Simulation summary

formula	space group	case	method	remark	ω_max(Γ) [cm⁻¹]	expt.
YCrF6	R-3	-4.5% biaxial strain in the (0001) plane	PBE0	without LO-TO splitting	636	-
F4Ge	I-43m	at 3 GPa	rVV10	without LO-TO splitting	709	-
S4Se6Sn4Ti	P3m1	+1.5% biaxial strain in the (0001) plane	SevenNet-l3i5+D3(BJ) (machine-learned potential)	without LO-TO splitting	307	-
calcium fluoride (CaF2)	Fm-3m	-1.5% uniaxial strain along [111]	GGA-PBEsol	without LO-TO splitting	325	unstrained CaF2 (fluorite, Fm-3m): highest zone-centre phonon 323 cm⁻¹ (single crystal, 300 K, Raman spectroscopy)
niobium tungsten vanadium oxide (NbWVO9)	P3m1	-	PET-OMat-S (machine-learned potential)	without LO-TO splitting	912	-
Sc2GaAlN4	P4/mmm	-	GGA-PBEsol	without LO-TO splitting	723	-
strontium lead sulfide (Sr2PbS4)	P2_1/m	-	r²SCAN	without LO-TO splitting	348	-
Sr-Ag-Ga compound Sr2AgGa3	P-6m2	-	GGA-PBEsol	without LO-TO splitting	200	-
Ti6InBi	P-6m2	-	MACE-MPA-0 (machine-learned potential)	without LO-TO splitting	194	-
AsCl4FFr2O	I4mm	-1.6% uniaxial strain along [001]	GGA-PBEsol	without LO-TO splitting	834	-
Co2C	Pnnm	-	r²SCAN	without LO-TO splitting	686	-
hafnium zirconium tungsten germanide (HfZrW2Ge2)	I4mm	on the lattice of HfZrV2Ge2	GGA-PBEsol	without LO-TO splitting	285	-
Ti3Co2Cu	P4/mmm	-3% biaxial strain in the (001) plane	r²SCAN	without LO-TO splitting	298	-
LaPdBi	F-43m	-	PET-OMAD-S (machine-learned potential)	without LO-TO splitting	123	-
CuIn3N2S2	P-4m2	-	MACE-MPA-0 (machine-learned potential)	without LO-TO splitting	473	-
Zn-Pd-Al compound ZnPd2Al4	Cmmm	-	GGA-PBEsol	without LO-TO splitting	333	-
L11 PtCu	R-3m	at 3 GPa	rev-vdW-DF2	without LO-TO splitting	238	-
S4Sn5Te	R-3m	on the lattice of Pb5S4Te	GGA-PBEsol	without LO-TO splitting	202	-
AsRhSe	P2_13	-	PET-OMAD-S (machine-learned potential)	without LO-TO splitting	264	-
LiMgSeI	R3m	-	PET-OMat-S (machine-learned potential)	without LO-TO splitting	362	-
Al3AsPSb	Cm	-	GGA-PBEsol	without LO-TO splitting	413	-
radium gold indium oxide (Ra2AuInO4)	P4/mmm	-	r²SCAN	without LO-TO splitting	636	-
Sc2GeC	R3m	-	r²SCAN	without LO-TO splitting	556	-
Fe-Al compound Fe7Al2	P-3m1	at 6 GPa	r²SCAN	without LO-TO splitting	372	-
Br3IRb4	Cmmm	-	PET-MAD-S 1.6 (machine-learned potential)	without LO-TO splitting	94	-
magnesium tin chloride (MgSnCl6)	R-3	-	SevenNet-l3i5 (machine-learned potential)	without LO-TO splitting	294	-
cerium cobalt germanide (CeCoGe3)	I4mm	-	GGA-PBEsol	without LO-TO splitting	312	-
AsIn3PSb	Cm	-	PET-OMAD-S (machine-learned potential)	without LO-TO splitting	303	-
radium lanthanum molybdenum oxide (Ra2LaMoO6)	Fm-3m	-1.5% biaxial strain in the (001) plane, other dimensions held	GGA-PBEsol	without LO-TO splitting	787	-
KZn2BO3Cl2	R32	+0.75% biaxial strain in the (0001) plane	HSE	without LO-TO splitting	1272	-
BeGeTe4Zn	I-4	-	PET-MAD-S 1.6 (machine-learned potential)	without LO-TO splitting	430	-
Cd4SSe2Te3Zn2	P1	-	r²SCAN	without LO-TO splitting	279	-